PET-OMat-S (machine-learned potential) run on hexagonal WC (P-6m2), +0.5% biaxial strain in the (0001) plane (remark: without LO-TO splitting) finished: highest optical phonon frequency at Γ = 607 cm^-1
GFN1-xTB (tight binding) run on hexagonal niobium molybdenum selenide NbMo3Se8 (No. 187) (remark: doubtful: it relaxed to a cell whose proportions differ from the given one's by over 8%) finished: cell volume per atom = 19.4 Å3/atom
DFT-PBE run on tetragonal sodium copper palladium hydride NaCuPdH4 (No. 119) finished: theoretical density = 4.523 g/cm^3, mean nearest-neighbour distance = 1.841 Å, length of lattice vector a = 4.952 Å, c lattice constant = 5.898 Å, ⟨d⟩ from the Cu site to its 8 NNs = 2.291 Å
DFT-PBEsol run on trigonal intermetallic Au4AgPdSn6 (No. 156) finished: theoretical density = 10.80 g/cm^3, mean nearest-neighbour distance = 2.787 Å, length of lattice vector a = 4.269 Å, c lattice constant = 16.70 Å, ⟨d⟩ from the Pd site to its 8 NNs = 2.752 Å
DFT (LDA) run on siegenite (CoNi2S4) finished: DOS within ~0.4 eV of EF = 0.568 states/eV per atom
SevenNet-l3i5+D3(BJ) (machine-learned potential) run on Pb3SnTi2O9 (Cm) (remark: without LO-TO splitting) finished: highest optical phonon frequency at Γ = 768 cm^-1
RPBE+U run on wurtzite ZnS finished: ε(0) = 9.0; vs observed: ZnS (F-43m): static permittivity 8.9 (300 K, oscillator fit to infrared reflectivity)
MACE-MPA-0+D3(BJ) (machine-learned potential) run on rhombohedral MgAl2S2Se2 (No. 166), -2.4% biaxial strain in the (0001) plane finished: cell volume per atom = 21.4 Å3/atom